Computed values

Formula; Space group; Functional; Remark; Result; measured
Pd; -; PW91; -; "Drude plasma energy (mean over directions) 6.949 eV; resistivity times mean free path, ρλ (mean over directions) 4.434 10⁻¹⁶ Ω m²"; plasma energy 6.5 eV (crystalline, Drude fit)
TaFe3; #225; GGA-PBE; -; "Drude plasma energy (mean over directions) 3.794 eV; resistivity times mean free path, ρλ (mean over directions) 15.84 10⁻¹⁶ Ω m²; energy of mixing from Ta and Fe in the Im-3m structure -115.5 meV/atom; Poisson's ratio (Hill average) 0.326; longitudinal speed of sound in a polycrystal 5.360 km/s; transverse speed of sound in a polycrystal 2.721 km/s"; -
Fe3W; #225; GGA-PBEsol; -; "Drude plasma energy (mean over directions) 4.374 eV; resistivity times mean free path, ρλ (mean over directions) 8.015 10⁻¹⁶ Ω m²; energy of mixing from W and Fe in the Im-3m structure 33.65 meV/atom; Poisson's ratio (Hill average) 0.355; longitudinal speed of sound in a polycrystal 5.365 km/s; transverse speed of sound in a polycrystal 2.541 km/s"; -
L10 PdAu; #123; r²SCAN; -; "Drude plasma energy (mean over directions) 6.726 eV; Drude plasma energy (in the basal plane) 6.919 eV; Drude plasma energy (along c) 6.324 eV; resistivity times mean free path, ρλ (mean over directions) 9.362 10⁻¹⁶ Ω m²; resistivity times mean free path, ρλ (in the basal plane) 8.390 10⁻¹⁶ Ω m²; resistivity times mean free path, ρλ (along c) 12.18 10⁻¹⁶ Ω m²"; -
NiAg3; #221; GGA-PBEsol; -; "Drude plasma energy (mean over directions) 5.723 eV; resistivity times mean free path, ρλ (mean over directions) 9.360 10⁻¹⁶ Ω m²; energy of mixing from Ni and Ag in the Fm-3m structure 181.5 meV/atom"; -
AlPb; P4/mmm; GGA-PBE; -; "Drude plasma energy (mean over directions) 9.828 eV; Drude plasma energy (in the basal plane) 10.01 eV; Drude plasma energy (along c) 9.445 eV; resistivity times mean free path, ρλ (mean over directions) 7.349 10⁻¹⁶ Ω m²; resistivity times mean free path, ρλ (in the basal plane) 7.051 10⁻¹⁶ Ω m²; resistivity times mean free path, ρλ (along c) 8.029 10⁻¹⁶ Ω m²"; -
Pt; Fm-3m; GGA-PBE; -; "Drude plasma energy (mean over directions) 8.869 eV; resistivity times mean free path, ρλ (mean over directions) 3.481 10⁻¹⁶ Ω m²"; plasma energy 5.15 eV (fcc, optical)
fcc Pb; -; GGA-PBEsol; -; "Drude plasma energy (mean over directions) 9.452 eV; resistivity times mean free path, ρλ (mean over directions) 8.016 10⁻¹⁶ Ω m²"; plasma energy 7.36 eV (Drude fit by eye to infrared optical constants)
CuPt; #123; GGA-PBE; -; "Drude plasma energy (mean over directions) 6.539 eV; Drude plasma energy (in the basal plane) 6.797 eV; Drude plasma energy (along c) 5.989 eV; resistivity times mean free path, ρλ (mean over directions) 6.964 10⁻¹⁶ Ω m²; resistivity times mean free path, ρλ (in the basal plane) 6.177 10⁻¹⁶ Ω m²; resistivity times mean free path, ρλ (along c) 9.346 10⁻¹⁶ Ω m²"; -
TcNi3; #221; GGA-PBEsol; -; "Drude plasma energy (mean over directions) 5.321 eV; resistivity times mean free path, ρλ (mean over directions) 5.015 10⁻¹⁶ Ω m²; energy of mixing from Tc and Ni in the Fm-3m structure 117.8 meV/atom; Poisson's ratio (Hill average) 0.331; longitudinal speed of sound in a polycrystal 5.953 km/s; transverse speed of sound in a polycrystal 2.990 km/s"; -
SrLi3; #225; GGA-PBE; doubtful; Drude plasma energy (mean over directions) 4.842 eV; -